Computed values

a MnIr2(511) slab in Cmmm was studied in r2SCAN, where its specific surface energy equals 2.6 J m⁻².
Within HSE06, CoSi15N32 in R-3 is found to have a theoretical band gap of 2.0 eV.
Within r²SCAN+D4, SbTe5 in P2/m is found to have an E_form of 0.0 eV per atom.
Within r2SCAN, Zr2Co in Fd-3m (remark: the magnetic order is undecided) is found to have a maximum atomic magnetic moment μ_max of 0.37 Bohr magnetons, a spontaneous magnetization of 0.00 T, a magnitude of the spin polarization at the Fermi level of 0.00 % and an energy advantage of parallel spin alignment over the best alternative arrangement of -0.6 meV per magnetic atom.
a TiPtSi(210) slab in Pnma was studied in r²SCAN+rVV10, where its specific surface energy equals 2.2 J m⁻².
Within HSE06, calcite-type aluminum orthoborate in R-3c is found to have a theoretical band gap of 8.0 eV.
Within r2SCAN, the (111) facet of Ho2Sn2O7 (holmium stannate) in Fd-3m (remark: may be polar) is found to have a specific surface energy of 1.6 J m⁻².
gamma′-Ni3Al in Pm-3m was studied in r²SCAN+rVV10, where its magnetic moment equals 0.2 Bohr magnetons per atom. Experimentally, it has a net moment of 0.0563 μB/atom (at a low temperature).
Within r2SCAN, Ac2Ir in Pnma is found to have a shear modulus of 17 GPa and a tensile modulus of 45 GPa.
a RbNa3Li12Si4O16(001) slab in I4/m was studied in r2SCAN, where its specific surface energy equals 0.8 J m⁻².
Within RPBE, a HfTi4N4(001) slab in I4/m (remark: on (001), nearest to Ti) is found to have an Ea(N2(g) dissociative adsorption, RPBE) of 0.13 eV.
Within HSE06, BaY2Se3 in P-3m1 is found to have a theoretical band gap of 0.0 eV.
Within r2SCAN, 3R delafossite YCuO2 is found to have a V/N of 15 Å^3/atom.
Within r2SCAN, Heusler Co2TiAl in Fm-3m is found to have a maximum atomic magnetic moment μ_max of 1.12 Bohr magnetons, a spontaneous magnetization of 0.00 T, a magnitude of the spin polarization at the Fermi level of 0.00 % and an energy advantage of parallel spin alignment over the best alternative arrangement of -24 meV per magnetic atom. When Co2TiAl (Fm-3m) is measured, the ordered moment is 0.35 μB (for Co) and the net moment is 0.185 μB/atom.
Sr(PF6)2 (strontium hexafluorophosphate) in P-4m2 was studied in r²SCAN+rVV10, where its theoretical band gap equals 8.6 eV.
Within r2SCAN, Hf2Ta3Ge4 in P21/c is found to have a theoretical density of 12.82 g/cm3, an E_hull (compound itself excluded from the hull) of -39 meV/atom, an E_coh of 6.38 eV per atom and an electronic density of states at the Fermi level N(EF) of 0.32 per eV per atom.